Within PW91, hexagonal lanthana (under biaxial strain of +1% in the (0001) plane) is found to have a calculated minimum direct band gap of 3.993 eV. When La2O3 (C-form, Ia-3) is measured, the optical gap is 5.6 eV (film, onset of strong absorption, UV absorption edge).

trigonal Zn2CuO3 in P3m1, no. 156 was studied in DFT (LDA), where its formation energy per atom equals -1.3 eV per atom.

hexagonal Hf5Ta in P-62m, no. 189 was studied in DFT (r2SCAN), where its crystallographic density D_x equals 13.80 g/cm3, its mean distance to the closest neighbouring atom equals 3.064 Å, its a-axis length equals 5.459 Å, its lattice parameter c equals 5.004 Å and its mean Ta-site bond distance (CN = 12) equals 3.103 Å.

Within PET-OMat-S (machine-learned potential), Ge3Si3N8 in P-6 (-1% uniaxial strain along [0001]) is found to have an atomic volume of 12 Å3/atom.

Within DFT (LDA), hexagonal MgBe3 in P-6m2, no. 187 is found to have a calculated energy gap of 0.0 eV.

Within WC, orthorhombic Sn2CuNi in Pnnm, no. 58 is found to have a formation energy per atom of -0.1 eV per atom.

Within PW91, rhombohedral GaInO3 in R3c, no. 161 (under biaxial strain of -1.5% in the (11-20) plane) (remark: doubtful) is found to have a hole conductivity effective mass (directional harmonic mean) of 1.536 m0.

Within DFT-PBE, triclinic MnCuO2 in P-1, no. 2 is found to have an atomic volume of 12 Å3/atom. Measurements on MnCuO2 (C2/m) find a volume of 11.38 Å³/atom (diffraction).

Within PBE+U, tetragonal Tc2Fe2O7 in I41/amd, no. 141 is found to have a net spin moment of 0.0 μB/atom.

tetragonal ZrLaKO4 in P4/nmm, no. 129 (constrained to the KLaTiO4 lattice) was studied in MACE-MPA-0 (machine-learned potential), where its min. optical phonon freq. at Γ (imag. as negative) equals 56.12 cm-1.

Within DFT-PBE, trigonal FeLi2P2S6 in P312, no. 149 (under biaxial strain of +1.5% in the (0001) plane) is found to have a net spin moment of 0.4 μB/atom.

willemite-II silicon nitride was studied in MACE-MPA-0 (machine-learned potential), where its atomic volume equals 10 Å3/atom. In experiments on Si3N4 (P63/m), the volume is 10.42 Å³/atom (diffraction).

Within PBE+D3, ilmenite cadmium metastannate in R-3, no. 148 (remark: doubtful: it includes the strain energy of another functional's geometry) is found to have a formation energy per atom of -1.4 eV per atom.

Within rev-vdW-DF2, ZnPbO2 in P4mm is found to have an a-axis length of 4.009 Å, a lattice parameter c of 4.073 Å, a crystallographic density D_x of 7.726 g/cm3, a mean distance to the closest neighbouring atom of 2.118 Å, a shortest O–neighbor distance in the first coordination shell of 2.033 Å and a longest O–X distance (X = first-shell neighbor) of 2.033 Å.

rhombohedral SiGe in R-3m, no. 166 (+1% equibiaxial strain in (0001), other strain components zero) was studied in GFN1-xTB (tight binding), where its total energy per atom referenced to zero strain equals 2.469 meV/atom and its average in-plane normal stress (+ tensile, − compressive) equals 1.690 GPa.

Within DFT-PBEsol, orthorhombic Sn3SiO8 in Immm, no. 71 (under biaxial strain of +0.75% in the (001) plane) is found to have a calculated minimum direct band gap of 1.255 eV.

Within r2SCAN+D3(BJ), tetragonal gold(I) chloride in I4/mmm, no. 139 is found to have a DOS within ~0.2 eV of E_F of 0.299 states/eV per atom and an average Fermi velocity of 5.971 10⁵ m/s.

orthorhombic Pb4SSe2Te in Pmm2, no. 25 was studied in rev-vdW-DF2, where its formation energy per atom equals -0.5 eV per atom.

Within PBE+D3(BJ), trigonal MoSnSe4 in P-3m1, no. 164 is found to have an a-axis length of 3.506 Å, a lattice parameter c of 24.84 Å, a crystallographic density D_x of 6.663 g/cm3, a mean distance to the closest neighbouring atom of 2.646 Å, a shortest Mo–neighbor distance in the first coordination shell of 2.580 Å and a longest Mo–X distance (X = first-shell neighbor) of 2.583 Å.

Within SevenNet-0 (machine-learned potential), orthorhombic SnZnCdO4 in Pmma, no. 51 (under biaxial strain of +1.6% in the (001) plane) is found to have a total energy per atom referenced to zero strain of 3.548 meV/atom and an average in-plane normal stress (+ tensile, − compressive) of 2.644 GPa.

A freestanding sheet of Sn3Se5S (in-plane strain: +3%, biaxial) was studied in DFT-PBEsol, where its total energy per atom referenced to zero strain equals 16.26 meV/atom and its average in-plane stress (tensile positive) equals 2.121 N/m.

Within DFT (r2SCAN), hexagonal SnTaS2 in P63/mmc, no. 194 is found to have a DOS within ~0.2 eV of E_F of 0.274 states/eV per atom.

orthorhombic MoNBr in Cmmm, no. 65 (at 6 GPa) was studied in DFT (r2SCAN), where its DOS within ~0.2 eV of E_F equals 0.633 states/eV per atom.

β-tetraphosphorus pentasulfide (-0.75% uniaxial deformation along [001]) was studied in PBE0, where its calculated energy gap equals 4.0 eV.